First-principles data

- orthorhombic Ru3TiO8 (No. 71), +1.6% biaxial strain in the (001) plane: revPBE density of states within about 0.4 eV of the Fermi level 0.697 states/eV per atom
- orthorhombic AlNi2Co2Si7 (No. 42): PBE density of states within about 0.4 eV of the Fermi level 0.266 states/eV per atom
- Cd2HgS2Se (P3m1), -0.8% biaxial strain in the (0001) plane: r2SCAN lowest optical phonon at the zone centre (negative if imaginary) 22.34 cm⁻¹
- orthorhombic ordered Hf0.25Zr0.5Ti0.25O2 (No. 21): PBEsol (remark: without LO-TO splitting) top optical phonon 809 cm⁻¹
- orthorhombic PtNa2O2 (No. 71): PBEsol mean electron mass 0.86 electron masses
- Al2NP (P3m1): PET-OMAD-S (machine-learned potential) elastic constant C44 35.52 GPa, Poisson's ratio (Hill average) 0.319, Vickers hardness (empirical estimate) 6.932 GPa, longitudinal speed of sound in a polycrystal 7.935 km/s, transverse speed of sound in a polycrystal 4.091 km/s, elastic Debye temperature 553.3 K
- cubic ordered Sn0.5Si0.5O2 (No. 216): AM05 mean electron mass 0.48 electron masses
- orthorhombic TlNi5F12 (No. 65): r2SCAN calculated gap between filled and empty bands at the mesh's k-points, which can be wider than the band gap (0 if under 0.1 eV) 0.00 eV
- VNbO4 (Cmmm), -0.5% biaxial strain in the (001) plane: PET-OMat-S (machine-learned potential) volume 11.6 Å³ per atom
- tetragonal AgHf2 (No. 139): PBEsol (remark: without LO-TO splitting) top optical phonon 161 cm⁻¹
- In2BAlN4 (I-4): LAK calculated band gap 2.09 eV
- monoclinic Ni3PtGeSi3 (No. 6): PBEsol energy of formation -0.57 eV per atom
- zinc-blende GaP (F-43m), at 4 GPa: PBE shear modulus (Hill average) 53.16 GPa, Young's modulus (Hill average) 134.2 GPa, elastic constant C11 142.8 GPa, elastic constant C12 69.70 GPa, elastic constant C44 68.35 GPa [experiment: GaP (F-43m) at ambient pressure: Young's modulus = 140 GPa, C44 = 70 GPa; GaP (cubic ZnS structure, F-43m) at ambient pressure: C11 = 141.2 GPa; GaP (zincblende, F-43m): C12 = 62.53 GPa (single crystal, 300 K, n-type, 1-8e16 cm-3); GaP (zincblende, F-43m) at ambient pressure: shear modulus = 58 GPa (isotropic polycrystal average)]
- monoclinic Ge4Sb3Br3 (No. 11): rev-vdW-DF2 calculated band gap 0.00 eV
- trigonal ordered Ga0.5Al1.5BN3 (No. 156): PBEsol energy of formation -0.99 eV per atom
- rhombohedral CGe2Si5 (No. 160): LDA density of states within about 0.2 eV of the Fermi level 0.085 states/eV per atom
- rhombohedral ordered In0.5Ga1.5O3 (No. 146), +3% biaxial strain in the (0001) plane: GFN1-xTB (tight binding) volume 11.5 Å³ per atom
- CsCl-type thallium(I) iodide (No. 221): PBE bulk modulus 17 GPa [experiment: TlI (Cmcm): bulk modulus = 17.1 GPa]
- B2 FeCo (No. 221): r2SCAN+rVV10 elastic constant C12 149.6 GPa, elastic constant C44 151.7 GPa, largest spin moment on one atom 3.078 μB, Poisson's ratio (Hill average) 0.257, longitudinal speed of sound in a polycrystal 6.541 km/s, transverse speed of sound in a polycrystal 3.739 km/s [experiment: ordered moment = 2.9 μB (for Fe, ordered alloy, neutron diffraction and magnetometer)]
- cotunnite (lead(II) chloride) (No. 62), +0.75% biaxial strain in the (010) plane: LDA hole mass (harmonic mean over directions) 3.484 m_e
- MoSe2 (molybdenum diselenide), 2D form: AM05 electron affinity 3.86 eV
- orthorhombic Ti3Ca2BaO9 (No. 65): rigid-ion Morse (force field) lowest optical phonon at the zone centre (negative if imaginary) 77.02 cm⁻¹
- orthorhombic ordered WS1.5Se0.5 (No. 26): PBE+D3(BJ) energy of formation -0.85 eV per atom
- monoclinic ordered Mg0.25Cd0.75S (No. 6), on the lattice of MgZn3S4: PBEsol calculated smallest direct gap 1.678 eV
- rhombohedral CdPbS2 (No. 160): LDA energy of formation -0.47 eV per atom
- monoclinic AgCo6W3Nb3 (No. 8): PET-OMat-S (machine-learned potential) energy of formation 0.05 eV per atom
- alpha-silicon nitride, -1.2% uniaxial strain along [0001]: PBE volume 10.6 Å³ per atom [experiment: unstrained Si3N4 (P31c): volume = 10.49 Å³/atom (diffraction)]
- Sn3TiS4Se4 (P-3m1): LDA (remark: doubtful: the gap is so narrow that the bands may be inverted) mean electron mass 0.39 electron masses
- orthorhombic NbTa2Ge6 (No. 21): BLYP (remark: doubtful: it includes the strain energy of another functional's geometry) energy of formation 0.10 eV per atom
- hexagonal AcBr3 (actinium tribromide) (No. 176): WC (remark: doubtful) hole mass (harmonic mean over directions) 0.953 m_e
- trigonal MgF2 (magnesium fluoride) (No. 164): PBE+D3(BJ) calculated smallest direct gap 6.785 eV [experiment: MgF2 (P42/mnm): band gap = 12.2 eV]
- rhombohedral GaBP2 (No. 160), -1.5% biaxial strain in the (0001) plane: r2SCAN (remark: without LO-TO splitting) top optical phonon 732 cm⁻¹